Ba2SmSbO6 (Fm-3m): theory against experiment

### Volume
| source | value | notes |
|---|---|---|
| r2SCAN+rVV10 | 15.4 Å³/atom | calculated |
| DFT-HSE06 | 15.46 Å³/atom | calculated |
| DFT-r2SCAN | 15.55 Å³/atom | calculated |
| experiment | 15.37 Å³/atom | diffraction |

### Density
| source | value | notes |
|---|---|---|
| r2SCAN+rVV10 | 6.93 g/cm³ | calculated |
| DFT-HSE06 | 6.9 g/cm³ | calculated |
| DFT-r2SCAN | 6.86 g/cm³ | calculated |
| experiment | 6.901 g/cm³ | - |